{"compound": "monoclinic GaAlSb2", "space_group": "Cm, no. 8", "method": "DFT-PBE", "density of states within about 0.2 eV of the Fermi level [states/eV per atom]": 0.407}
{"compound": "trigonal Hf2S3Te", "space_group": "P3m1, no. 156", "method": "r2SCAN+rVV10", "density of states within about 0.2 eV of the Fermi level [states/eV per atom]": 0.334}
{"compound": "Cu3Bi", "space_group": "Fm-3m", "method": "DFT-r2SCAN", "density of states within about 0.2 eV of the Fermi level [states/eV per atom]": 0.318, "mean Fermi velocity [10⁵ m/s]": 7.683}
{"compound": "tetragonal Fe2Co2Au3", "space_group": "I4mm, no. 107", "method": "DFT-PBE", "density of states within about 0.2 eV of the Fermi level [states/eV per atom]": 0.997, "spin polarisation near the Fermi level [%]": -68.50, "largest spin moment on one atom [μB]": 2.837}
{"compound": "trigonal Ga3PSb2", "space_group": "P3m1, no. 156", "system": "+1% [11-20] uniaxial strain", "method": "DFT-PBEsol", "density of states within about 0.2 eV of the Fermi level [states/eV per atom]": 0.048, "energy relative to the unstrained cell [meV/atom]": 0.596, "uniaxial stress, positive in tension [GPa]": 0.829}
{"compound": "rhombohedral Au5Ag2", "space_group": "R-3m, no. 166", "system": "+0.75% biaxial strain parallel to (0001)", "method": "DFT-PBE", "density of states within about 0.2 eV of the Fermi level [states/eV per atom]": 0.289, "energy relative to the unstrained cell [meV/atom]": 1.170, "mean in-plane stress, positive in tension [GPa]": 1.403}
{"compound": "tetragonal PbGe", "space_group": "I-4m2, no. 119", "system": "lattice fixed to that of PbSn", "method": "DFT-PBE", "density of states within about 0.2 eV of the Fermi level [states/eV per atom]": 0.695, "mean Fermi velocity [10⁵ m/s]": 9.772}
{"compound": "trigonal WMoN2", "space_group": "P3m1, no. 156", "method": "DFT-PBEsol", "density of states within about 0.2 eV of the Fermi level [states/eV per atom]": 0.645}
{"compound": "TaNb2VC2", "space_group": "Cm", "system": "+3.6% uniaxial strain along [100], other dimensions held", "method": "DFT-PBE", "density of states within about 0.2 eV of the Fermi level [states/eV per atom]": 0.384, "energy relative to the unstrained cell [meV/atom]": 16.08, "uniaxial stress, positive in tension [GPa]": 10.62}
{"compound": "monoclinic PdNiGeSi", "space_group": "Pm, no. 6", "system": "uniaxial ε_[100] = +2.4%, ε⊥ = 0", "method": "DFT-PBE", "density of states within about 0.2 eV of the Fermi level [states/eV per atom]": 0.303}
{"compound": "TiW4Ru5", "space_group": "P4/mmm", "system": "+2.4% biaxial strain in the (001) plane", "method": "WC", "density of states within about 0.2 eV of the Fermi level [states/eV per atom]": 0.908}
{"compound": "tetragonal SeMoS6", "space_group": "P4/mmm, no. 123", "system": "at 4 gigapascals", "method": "DFT-PBEsol", "remark": "doubtful", "density of states within about 0.2 eV of the Fermi level [states/eV per atom]": 0.596}
{"compound": "cubic ThPb", "space_group": "Pm-3m, no. 221", "method": "BLYP", "density of states within about 0.2 eV of the Fermi level [states/eV per atom]": 1.942, "energy relative to the I41/amd structure [meV/atom]": 74.05}
{"compound": "orthorhombic ZrSi3C2Ge2", "space_group": "Cmm2, no. 35", "system": "at 5 gigapascals", "method": "DFT-PBE", "density of states within about 0.2 eV of the Fermi level [states/eV per atom]": 0.206}
{"compound": "SiIn", "space_group": "Pm-3m", "method": "DFT-PBE", "density of states within about 0.2 eV of the Fermi level [states/eV per atom]": 0.514, "mean Fermi velocity [10⁵ m/s]": 12.95, "energy relative to the I-4m2 structure [meV/atom]": 70.20}
{"compound": "monoclinic Co3Ni4Fe", "space_group": "P2/m, no. 10", "method": "DFT-PBE", "density of states within about 0.2 eV of the Fermi level [states/eV per atom]": 1.121, "spin polarisation near the Fermi level [%]": -71.73, "largest spin moment on one atom [μB]": 2.706}
{"compound": "orthorhombic CuSnO2", "space_group": "Imma, no. 74", "method": "PBE+D3(BJ)", "remark": "not the ground state", "density of states within about 0.2 eV of the Fermi level [states/eV per atom]": 0.398, "spin polarisation near the Fermi level [%]": 11.23, "largest spin moment on one atom [μB]": 0.417}
{"compound": "trigonal VWCrN3", "space_group": "P3m1, no. 156", "system": "lattice fixed to that of TaWCrN3", "method": "DFT (LDA)", "density of states within about 0.2 eV of the Fermi level [states/eV per atom]": 0.620}
{"compound": "orthorhombic PdPtSn8", "space_group": "C222, no. 21", "system": "-1.5% [100] uniaxial strain", "method": "DFT-PBE", "density of states within about 0.2 eV of the Fermi level [states/eV per atom]": 0.405, "energy relative to the unstrained cell [meV/atom]": 1.557, "uniaxial stress, positive in tension [GPa]": -1.216}
{"compound": "tetragonal LaCo2P2", "space_group": "I4/mmm, no. 139", "system": "lattice fixed to that of LaRu2P2", "experimental value": "unstrained LaCo2P2 (tetragonal ThCr2Si2-type, I4/mmm): ordered moment 0.44 μB (for Co, neutron powder diffraction)", "method": "DFT-PBE", "density of states within about 0.2 eV of the Fermi level [states/eV per atom]": 0.586, "spin polarisation near the Fermi level [%]": 4.16, "largest spin moment on one atom [μB]": 0.818}
{"compound": "WMoGe2Si2", "space_group": "Amm2", "system": "+3% biaxial strain in the (001) plane, other dimensions held", "method": "DFT (LDA)", "remark": "doubtful", "density of states within about 0.2 eV of the Fermi level [states/eV per atom]": 0.148}
{"compound": "cubic AgGa", "space_group": "Pm-3m, no. 221", "method": "DFT-PBEsol", "density of states within about 0.2 eV of the Fermi level [states/eV per atom]": 0.362, "elastic constant C11 [GPa]": 75.87, "elastic constant C12 [GPa]": 87.27, "elastic constant C44 [GPa]": 4.60}
{"compound": "rhombohedral Cd2SbI", "space_group": "R-3m, no. 166", "method": "DFT-PBE", "density of states within about 0.2 eV of the Fermi level [states/eV per atom]": 0.302, "mean Fermi velocity [10⁵ m/s]": 6.931}
{"compound": "tetragonal Ti2Ru3RhAl2", "space_group": "P4/mmm, no. 123", "system": "-2% biaxial strain parallel to (001)", "method": "DFT-r2SCAN", "density of states within about 0.2 eV of the Fermi level [states/eV per atom]": 0.286, "mean in-plane stress, positive in tension [GPa]": -9.698}